Task: estimate the r2SCAN meta-GGA result for VCuAl (space group P4/nmm).
Answer: average volume per atom 13.2 A^3/atom

Q: What does DFT (PBEsol) give for NaLiCa2Cl6 (space group R3, no. 146) (m/n superlattice, m = 2, n = 2)?
A: The hole effective mass (harmonic mean over directions) is 1.382 m₀.

Q: What does SevenNet-0 (machine-learned potential) give for Ti2TaNbBi2 (space group P4mm, no. 99) (m/n superlattice, m = 1, n = 1)?
A: The Debye temperature (elastic) is 226.9 K.

Q: What does DFT (PBEsol) give for TaTi (space group P-6m2, no. 187) (m/n superlattice, m = 3, n = 3)?
A: The density of electronic states g(E) within roughly 0.4 eV on either side of the Fermi level is 1.367 states/eV per atom.

Task: estimate the optPBE-vdW result for Zn2VSe4 (space group I-4, no. 82).
Answer: reflectivity at 589 nm 35.16 %, optical constant n at 589 nm 3.714, optical constant k at λ = 589 nm 0.830, optical constant n at 193 nm 2.006 and optical constant k at λ = 193 nm 1.610

Q: What does HSE06 hybrid DFT give for Cu2AlInBr8 (space group C2) (1 + 1 superlattice)?
A: The average distance from In to its 4 nearest neighbors is 2.531 Å and the average distance from Al to its 4 nearest neighbors is 2.319 Å.

Q: What does r2SCAN meta-GGA give for ordered ZnSe0.5S0.5 (space group P-4m2, no. 115) (m/n superlattice, m = 2, n = 2)?
A: The average volume per atom is 21.1 A^3/atom.

Q: What does r2SCAN meta-GGA give for Zr2CuAsP (space group P3m1, no. 156) (m/n superlattice, m = 4, n = 4)?
A: The ΔHf is -1.04 eV atom⁻¹.

Task: estimate the SevenNet-0 (machine-learned potential) result for ordered Mo0.5W0.5Cr5 (space group Pmma, no. 51) (m/n superlattice, m = 2, n = 2).
Answer: bulk elastic modulus 219 GPa

Q: What does DFT (PBEsol) give for Hg2OTe (space group I-42d, no. 122)?
A: The average volume per atom is 24.5 A^3/atom.

Task: estimate the r2SCAN meta-GGA result for AgIn (space group Pnma, no. 62).
Answer: density 8.848 g/cc, average distance from each atom to its closest neighbor 2.875 Å, unit-cell parameter a 6.242 Å, b lattice parameter 4.587 Å, length of lattice vector c 5.838 Å and average distance from Ag to its 8 nearest neighbors 2.929 Å

Q: What does r2SCAN meta-GGA give for rock-salt CaO (space group Fm-3m)?
A: The VRH Poisson's ratio is 0.216, the polycrystalline longitudinal sound velocity is 8.226 km/s, the transverse acoustic velocity vT in polycrystalline form is 4.952 km/s and the Debye temperature (elastic) is 678.0 K.
As measured, it has a Poisson's ratio of 0.212 (rock salt, 298 K, Hill average of single-crystal constants, ultrasonic pulse), a longitudinal speed of sound of 8.211 km/s (rock salt, 298 K, Hill average of single-crystal constants, pulse ultrasonics), a transverse speed of sound of 4.932 km/s (rock salt, 298 K, Hill average of single-crystal constants, ultrasonic pulse) and a Debye temperature of 654 K (lime, from elastic constants).

Task: estimate the PET-MAD-S 1.6 (machine-learned potential) result for AgGa3AsPSe2 (space group Pmm2, no. 25) (m/n superlattice, m = 1, n = 1).
Answer: bulk elastic modulus 61 GPa

Q: What does DFT (PBEsol) give for delafossite CuGaO2 (space group R-3m, no. 166)?
A: The calculated energy band gap is 0.93 eV.
Measurements on CuGaO2 (R-3m) find a band gap of 2.55 eV (powder, optical absorption).

Task: estimate the r2SCAN meta-GGA result for MoWCr4 (space group Pmma) (2 + 2 superlattice).
Answer: density of electronic states g(E) within roughly 0.4 eV on either side of the Fermi level 1.220 states/eV per atom

Q: What does r2SCAN meta-GGA give for ordered Zn0.5Cd0.5Se (space group R3m, no. 160) (m/n superlattice, m = 1, n = 1)?
A: The average volume per atom is 25.6 A^3/atom.

Q: What does r2SCAN meta-GGA give for SrLiSbTe3 (space group P21/m) (remark: doubtful)?
A: The hole effective mass (harmonic mean over directions) is 0.586 m₀.

Q: What does RPA@r²SCAN give for Hf3Au (space group P4/mmm)?
A: The ΔHf is -0.27 eV atom⁻¹.

Task: estimate the DFT-LDA result for MgCu2SnTe4 (space group P-42m).
Answer: density of electronic states g(E) within roughly 0.4 eV on either side of the Fermi level 0.250 states/eV per atom

Task: estimate the DFT (PBEsol) result for AlGaS2Te (space group Imm2) (1 + 1 superlattice).
Answer: photon energy at which the absorption coefficient reaches 10 μm⁻¹ 2.620 eV, reflectivity at 589 nm 27.05 %, optical constant n at 589 nm 3.167, optical constant k at λ = 589 nm 0.044, optical constant n at 193 nm 2.040 and optical constant k at λ = 193 nm 1.985

Task: estimate the HSE06 hybrid DFT result for VPdAu (space group Pmmm) (1 + 1 superlattice).
Answer: calculated energy band gap 0.00 eV

Q: What does PET-OMAD-S (machine-learned potential) give for ordered Nb3Te0.5S0.5 (space group F4132, no. 210) (m/n superlattice, m = 2, n = 2)?
A: The ΔHf is -0.22 eV atom⁻¹.

Task: estimate the SevenNet-0 (machine-learned potential) result for Pb3SnO (space group Pm-3m).
Answer: ΔHf -0.25 eV atom⁻¹

Q: What does PET-OMat-S (machine-learned potential) give for TiCu2 (space group P6/mmm)?
A: The ΔHf is -0.12 eV atom⁻¹.